Simulation summary

crystal, space group, case, method, remark, result, lab value
Ni₂CoFe, Pmm2, (100)-plane biaxial strain: -2.4%, GGA-PBEsol, -, mean atomic volume 10.3 A^3/atom, -
AlLiC₂O₆, R-3, -, BLYP, -, mean atomic volume 9.3 A^3/atom, -
2H-silver, -, (10-10)-plane biaxial strain: +2.4%, r²SCAN, -, mean atomic volume 17.7 A^3/atom, unstrained Ag (P63/mmc): volume = 17.81 Å³/atom (diffraction)
indium bismuthide (InBi), P4/nmm, under uniaxial strain of -2.4% in the [001] direction, PBE+D3(BJ), -, lowest optical-branch frequency at the BZ center (negative for an imaginary mode) 51.22 cm⁻¹, -
nickel oxide (NiO), -, "sheet, uniaxial strain εyy = +0.8%, y in-plane and ⊥ shortest lattice vector", GGA-PBE, -, work function 4.92 eV, -
NbTa₂VO₈, Cmm2, (001)-plane biaxial strain: +2%, GGA-PBEsol, doubtful, ΔE vs. the undeformed cell 9.739 meV atom⁻¹, -
VZn₂Ge₂, Imm2, -, RPBE, doubtful, mean atomic volume 18.8 A^3/atom, -
Zn₂CdMgS₄, Pm, (001)-plane biaxial strain: +1.5%, GGA-PBE, -, mean atomic volume 22.7 A^3/atom, -
CrV₂Mg₂O₈, Cmce, -, PBE+U, -, mean atomic volume 11.7 A^3/atom, -
eta2-CuAl, -, initial space group C2/m, PBE+D3, -, electronic density of states near the Fermi level (within about 0.2 eV) 0.206 states/eV per atom, -
Ti₂AgLaO₆, P4/mmm, -, GGA-PBEsol, -, formation energy -2.84 eV atom⁻¹, -
ZrH₄, Cmcm, -, r²SCAN+rVV10, doubtful: it includes the strain energy of another functional's geometry, formation energy -0.22 eV atom⁻¹, -